First-principles data

Calculations on hexagonal GdH3O3 (+1% biaxial strain in the (0001) plane) with MACE-MPA-0 (machine-learned potential) yield a volume of 9 Å³/atom. Experiment gives unstrained GdH3O3 (P63/m) a volume of 9.00 Å³/atom (diffraction). Calculations on the Zr-V-W-Re compound Zr2V2WRe in C2/m (+1.5% shear strain between [010] and [100]) with GGA-PBEsol yield a density of states within about 0.2 eV of the Fermi level of 0.802 states/eV per atom, an energy relative to the unstrained cell of 0.826 meV/atom and a shear stress of 1.064 GPa. With GGA-PBEsol, we obtain for GeSi3 in P2/m (-1.6% biaxial strain in the (100) plane) (remark: without LO-TO splitting) a highest zone-center phonon frequency of 508 cm-1. Experimentally, Si0.75Ge0.25 (diamond-type random alloy, Fd-3m) has a highest zone-centre phonon of 502 cm⁻¹ (film, 300 K, Raman scattering). With DFT-LDA, we obtain for Re3MoS4Te4 in R3m a formation energy of -0.6 eV/atom. Calculations on Bi2FeAlO6 (bismuth iron aluminum oxide) in P4/mmm with SCAN (remark: doubtful) yield a largest spin moment on one atom of 3.966 μB. Calculations on GeCSi10 in Cm (+1.12% shear strain between [010] and [001]) with r²SCANh yield a calculated smallest direct gap of 0.599 eV. Calculations on TaIrAl2 in I-4m2 (+2.4% uniaxial strain along [110]) with GGA-PBEsol yield a mean transverse strain of -0.644 %. With GGA-PBE, we obtain for Cd3PSb in Pmm2 a volume of 28 Å³/atom. With r2SCAN meta-GGA, we obtain for YB3O6 in Ibam (+2.4% biaxial strain in the (100) plane, other dimensions held) a calculated band gap of 5.4 eV. Calculations on the Fe-Co-Pt-Cu compound Fe5CoPtCu in P4/mmm with r2SCAN meta-GGA yield a density of states within about 0.2 eV of the Fermi level of 0.600 states/eV per atom, a spin polarisation near the Fermi level of -52.47 % and a largest spin moment on one atom of 3.012 μB. Calculations on Cs2Ge2Cl5Br in Cmmm with GGA-PBEsol yield a calculated band gap of 0.5 eV. Calculations on AlTaO4 (aluminum tantalum oxide) in Cmc21 (+4.5% shear strain between [001] and [010]) with GGA-PBE yield a calculated band gap of 3.4 eV. With PBE0, we obtain for Ga2SbAs in Pmn21 a calculated band gap of 1.4 eV. In the lab, GaAs0.5Sb0.5 (alloy, F-43m) shows a band gap of 0.81 eV. With r2SCAN meta-GGA, we obtain for Co2Pt3Si10 (cobalt platinum silicide) in I4/mmm (at 4.5 GPa) a volume of 14 Å³/atom. With GGA-PBEsol, we obtain for Ca2LaTaN4 in I-4m2 (at 6 GPa) (remark: doubtful) a density of states within about 0.2 eV of the Fermi level of 0.054 states/eV per atom. Calculations on Ni5Li4Ga in P4/m with GGA-PBEsol (remark: doubtful) yield a density of states within about 0.2 eV of the Fermi level of 0.513 states/eV per atom. Calculations on a 2D form of FeBr2 (iron bromide) (on the lattice of CuBr2) with GGA-PBEsol yield a net magnetic moment of 1.3 μB/atom. Calculations on MoReS4 (molybdenum rhenium sulfide) in P-3m1 (at 0.5 GPa) with PBE+D3(BJ) yield a density of states within about 0.4 eV of the Fermi level of 0.445 states/eV per atom. With PET-OMAD-S (machine-learned potential), we obtain for AlGaAsSb in P3m1 (-0.8% uniaxial strain along [0001]) an energy relative to the unstrained cell of 0.536 meV/atom and a uniaxial stress, positive in tension of -0.843 GPa. With GGA-PBE, we obtain for YLuAl2O6 in P-3m1 (+2% biaxial strain in the (0001) plane) a volume of 12 Å³/atom. With r2SCAN meta-GGA, we obtain for Ge3N2P2 in Pm a density of states within about 0.4 eV of the Fermi level of 0.099 states/eV per atom. With DFT-LDA, we obtain for CaCu5-type LaCo5 in P6/mmm a density of states within about 0.2 eV of the Fermi level of 1.744 states/eV per atom, a spin polarisation near the Fermi level of -68.22 % and a largest spin moment on one atom of 1.407 μB. As measured, it has an ordered moment of 1.76 μB (for Co, 293 K, time-of-flight neutron powder diffraction). Calculations on cubic Ag2O with DFT-LDA (remark: doubtful) yield an elastic constant C11 of 104.1 GPa and an elastic constant C12 of 103.1 GPa. Calculations on hcp Ir (+2% biaxial strain in the (0001) plane, other dimensions held) with DFT-LDA yield a density of states within about 0.2 eV of the Fermi level of 1.221 states/eV per atom, an energy relative to the unstrained cell of 29.77 meV/atom and a mean in-plane stress, positive in tension of 16.31 GPa.